Simulation summary

Q: What does PBE give for Cd substituting for Li in LiRhO2 (space group I41/amd) (1 in 8)?
A: The lattice constant a is 6.152 Å, the lattice constant c is 8.717 Å, the mean distance from the doped site to its 6 nearest neighbours is 2.301 Å and the change in volume per atom is 4.921 %.

Q: What does PBE give for ordered ZnSn0.5Si0.5O3 (space group R3)?
A: The lattice constant a is 5.123 Å, the lattice constant c is 13.43 Å, the density is 6.099 g/cm³, the mean distance to the nearest neighbour is 1.883 Å and the mean distance from Si to its 6 nearest neighbours is 1.829 Å.

Task: estimate the r2SCAN result for fergusonite YNbO4 (space group C2/c).
Answer: lattice constant a 7.083 Å, lattice constant b 10.98 Å, lattice constant c 5.093 Å and β of the conventional cell 131.8 °
In the lab, it shows a = 7.645, b = 10.999, c = 5.317 Å (structure refinement by Weitzel & Schröcke, on the paper's own axes).

Task: estimate the PBE result for a substitutional Zr impurity at the Nb site (Zr_Nb) in Ta2NbSi6 (space group C222) (1 in 4).
Answer: lattice constant a 4.825 Å, lattice constant b 8.345 Å, lattice constant c 6.626 Å, mean distance from the doped site to its 10 nearest neighbours 2.748 Å and change in volume per atom 0.956 %

Q: What does PBE give for thortveitite-type Mg2As2O7 (space group C2/m)?
A: The lattice constant a is 6.647 Å, the lattice constant b is 8.656 Å, the lattice constant c is 4.830 Å, the density is 3.817 g/cm³, the mean distance to the nearest neighbour is 1.768 Å and the β of the conventional cell is 103.6 °.
Experiment gives Mg2As2O7 (C2/m) a = 6.567, b = 8.524, c = 4.739 Å (X-ray diffraction, on the paper's own axes) and a density of 3.982 g/cm³ (thortveitite type, directly measured density).

Task: estimate the rev-vdW-DF2 result for ordered WS1.5Se0.5 (space group Cm).
Answer: lattice constant a 12.70 Å, lattice constant b 3.206 Å, lattice constant c 5.547 Å, density 8.064 g/cm³, mean distance to the nearest neighbour 2.436 Å and β of the conventional cell 98.22 °

Task: estimate the PBEsol result for a substitutional Si dopant (Si_Ge) (site 1 of 2) in R8 Ge (space group R-3) (1 in 32).
Answer: lattice constant a 9.838 Å, lattice constant c 5.861 Å, mean distance from the doped site to its 4 nearest neighbours 2.442 Å and change in volume per atom -0.502 %

Task: estimate the LDA result for zinc-blende CdTe (space group F-43m).
Answer: lattice constant a 6.409 Å, density 6.057 g/cm³, mean distance to the nearest neighbour 2.775 Å and mean distance from Cd to its 4 nearest neighbours 2.775 Å
Experiment gives it a = 6.477 Å and a density of 5.86 g/cm³ (cubic).

Q: What does PBE give for Co2PtNi9 (space group P4/mmm)?
A: The lattice constant a is 3.575 Å and the lattice constant c is 10.64 Å.

Task: estimate the r2SCAN result for LiCuS (space group P63/mmc).
Answer: lattice constant a 3.852 Å, lattice constant c 6.899 Å, density 3.841 g/cm³, mean distance to the nearest neighbour 2.421 Å and shortest distance between two atoms 2.224 Å

Task: estimate the PBEsol result for Ti2PtNiSi2 (space group Pmn21).
Answer: lattice constant a 3.703 Å, lattice constant b 6.197 Å and lattice constant c 7.176 Å

Q: What does r2SCAN give for ordered Mg0.5Cd0.5Se0.25Te0.75 (space group Pmmm)?
A: The lattice constant a is 4.159 Å, the lattice constant b is 5.957 Å and the lattice constant c is 8.413 Å.

Q: What does PBE give for Pb substituting for In in corundum-type In2O3 (space group R-3c) (1 in 12)?
A: The lattice constant a is 5.619 Å, the lattice constant c is 14.85 Å, the mean distance from the doped site to its 6 nearest neighbours is 2.336 Å and the change in volume per atom is 1.961 %.

Q: What does rVV10 give for Cu3Co3S4Se2 (space group P3m1)?
A: The lattice constant a is 3.688 Å and the lattice constant c is 17.43 Å.

Task: estimate the PBE result for GaAlSb2 (space group Cm).
Answer: lattice constant a 6.365 Å, lattice constant b 5.475 Å, lattice constant c 6.302 Å, density 5.929 g/cm³, mean distance to the nearest neighbour 2.828 Å and β of the conventional cell 119.8 °

Task: estimate the PBEsol result for hexagonal ZnTiO3.
Answer: lattice constant a 5.064 Å, lattice constant c 13.83 Å, density 5.232 g/cm³, mean distance to the nearest neighbour 1.899 Å and shortest distance between two atoms 1.870 Å
As measured, it has a = 5.077, c = 13.92 Å (ecandrewsite (ilmenite type), powder) and a density of 5.12 g/cm³ (298 K).

Task: estimate the PBEsol result for a (111) film of Cr (about 11 Å thick).
Answer: lattice constant a 3.981 Å, mean distance to the nearest neighbour 2.325 Å and height between the outermost atoms 10.11 Å

Q: What does PBE give for ordered Ba0.5Sr0.5TiO3 (space group Imm2)?
A: The lattice constant a is 5.694 Å, the lattice constant b is 7.924 Å and the lattice constant c is 5.732 Å.

Q: What does PBEsol give for WC-type VN?
A: The lattice constant a is 2.713 Å, the lattice constant c is 2.623 Å, the density is 6.452 g/cm³, the mean distance to the nearest neighbour is 2.043 Å and the shortest distance between two atoms is 2.043 Å.
Measurements on VN (cubic, Fm-3m) find a density of 6.04 g/cm³.

Task: estimate the PBE result for a substitutional Te impurity at the P site (Te_P) in MgCuPI (space group Pmm2) (25% Te).
Answer: lattice constant a 3.839 Å, lattice constant b 4.410 Å, lattice constant c 6.505 Å, mean distance from the doped site to its 4 nearest neighbours 2.707 Å and change in volume per atom 4.624 %

Q: What does PBE give for a substitutional Cu impurity at the Fe site (Cu_Fe) in C15 LuFe2 (6.25% Cu)?
A: The lattice constant a is 7.183 Å, the mean distance from the doped site to its 6 nearest neighbours is 2.593 Å and the change in volume per atom is 1.524 %.

Task: estimate the PBE result for a 2D sheet of TiSSe.
Answer: lattice constant a 3.472 Å and height between the outermost atoms 2.967 Å

Task: estimate the PBE result for a substitutional P impurity at the C site (P_C) in rock salt ZrC (1 in 16).
Answer: lattice constant a 4.749 Å, mean distance from the doped site to its 6 nearest neighbours 2.488 Å and change in volume per atom 2.542 %

Task: estimate the PBEsol result for a substitutional Ge impurity at the Ga site (Ge_Ga) (9-fold site) in Zr3Mn2Ga6 (space group Pmmn) (8.33% Ge).
Answer: lattice constant a 5.325 Å, lattice constant b 8.661 Å, lattice constant c 7.624 Å, mean distance from the doped site to its 9 nearest neighbours 2.722 Å and change in volume per atom -0.108 %